Computed values

Calculations on trigonal ordered Sn0.25Ge0.75O2 (P3_221, trigonal) with r²SCAN yield a bulk modulus of 33 GPa. With RPBE, we obtain for the (0 0 1) facet of orthorhombic Fe2Pd3 (Cmcm, orthorhombic) an adsorption energy of O by RPBE of 0.052 eV. Calculations on orthorhombic MgO6Ta2 (Pbcn, orthorhombic) with HSE yield a calculated least direct gap of 5.86 eV. Experiment gives MgO6Ta2 (P42/mnm) a band gap of 4.28 eV (absorption edge in optical transmission). Calculations on the (10-13) facet of hexagonal B6NbZr2 (P6/mmm, hexagonal) with r²SCAN yield a surface energy of 2.54 J/m2.